Calculated properties

- Bi1 C2 Hf4 In1 (P$\bar{6}$m2), keeping the Hf$_{4}$InC$_{2}$Sb lattice: r²SCAN average nearest-neighbor distance 2.470 Å, Bi-site bond length averaged over the 12 nearest neighbours 3.203 Å
- δ-Pd$_{2}$Al$_{3}$ (P$\bar{3}$m1), +2% uniaxial strain parallel to [1$\bar{1}$00]: TM mean density of states in a window of roughly ±0.2 eV centred on E$_{F}$ 0.244 states/eV per atom
- Au1 Co2 Sn4 (R$\bar{3}$m): PBEsol E$_{f}$ -0.17 eV/atom
- Cu2 Pd3 W1 (P4/mmm), -2% isotropic strain within the (001) plane: PBEsol (remark: doubtful) E$_{strain}$ 8.061 meV per atom
- Ag2 Ce2 O2 S1 Te1 (Imma): r²SCAN+SOC mean density of states in a window of roughly ±0.4 eV centred on E$_{F}$ 0.830 states/eV per atom, max. atomic spin moment m$_{s}$ 0.897 μB, magnitude of the largest atomic orbital magnetic moment 0.130 μB
- Ca2CrSbO6 (C2/m), spins 120° spiral: PBEsol magnetic moment per atom 0.00 μB per atom; vs experimental value: Ca2CrSbO6 (P21/c): saturation moment per atom = 0.236 μB (powder, 5 K, magnetometry)
- Al4 As4 P1 Sb1 (Imm2), P = 8 GPa: PET-OMAD-S (machine-learned potential) atomic volume 21.7 Å^3/atom
- Co2 Ni2 Pt3 (Cm): PBEsol atomic volume 12.6 Å^3/atom
- TiTa2Al2 (P4/mbm), on the lattice of TiMo2Al2: MS-B86bl calculated electronic band gap 0.00 eV
- Ba2 O2 Se2 Zr1 (I4/mmm): r²SCAN elastic constant C$_{13}$ 22.80 GPa, elastic constant C$_{33}$ 95.19 GPa, elastic constant C$_{44}$ 26.51 GPa, Hill-averaged Poisson ratio 0.246, aggregate compressional wave velocity V$_{P}$ 4.645 km/s, v$_{t}$ (polycrystal) 2.696 km/s
- hexagonal MnFeGe: MACE-MPA-0 (machine-learned potential) E$_{f}$ -0.10 eV/atom
- F3 Rn1 (P2$_{1}$/c), keeping the XeF$_{3}$ lattice: HSE06+D3(BJ) calculated electronic band gap 4.23 eV
- Cu3 Fe4 O12 Y1 (Im$\bar{3}$), tetrahedral spin order: LDA calculated electronic band gap 0.00 eV
- Bi3 Cu1 Se7 Si1 (P6$_{3}$): HSE06 calculated electronic band gap 1.70 eV
- titanium monoantimonide (P2$_{1}$3): PET-OMat-S (machine-learned potential) E$_{f}$ -0.49 eV/atom; vs experimental value: TiSb (P63/mmc): formation enthalpy = -126.6 kJ/mol (powder, 298 K, high-temperature direct synthesis calorimetry)
- Ga3 Ge2 O14 Sr3 Ta1 (P321), +2% isotropic strain within the (0001) plane: r²SCAN+D3(BJ) atomic volume 13.8 Å^3/atom
- Ba3 Ni1 O4 (R$\bar{3}$c): TASK magnetic moment per atom 0.25 μB per atom
- Co1 Si1 Ti1 (Pnma), -2.4% isotropic strain within the (001) plane: LDA mean density of states in a window of roughly ±0.4 eV centred on E$_{F}$ 0.772 states/eV per atom
- Fe1 Ni3 Pd3 Pt1 (Pmm2): vdW-DF-cx mean density of states in a window of roughly ±0.2 eV centred on E$_{F}$ 1.270 states/eV per atom, spin polarisation in the vicinity of the Fermi level -49.16 %, max. atomic spin moment m$_{s}$ 3.050 μB
- F6 Ge1 Te1 (R$\bar{3}$), P = 15 GPa: LDA calculated electronic band gap 1.79 eV
- BaSr5ZrO8 (Immm): AM05 calculated electronic band gap 3.35 eV
- Cu8 Ga1 (I4/mmm): PBEsol+SOC mean density of states in a window of roughly ±0.2 eV centred on E$_{F}$ 0.330 states/eV per atom
- C1 Ge5 Si4 (Imm2), P = 10 GPa: GFN1-xTB (tight binding) atomic volume 18.9 Å^3/atom
- NbFeIrNi (Pmmm), spins parallel: MS0 mean density of states in a window of roughly ±0.4 eV centred on E$_{F}$ 0.510 states/eV per atom, spin polarisation in the vicinity of the Fermi level -23.96 %, max. atomic spin moment m$_{s}$ 1.773 μB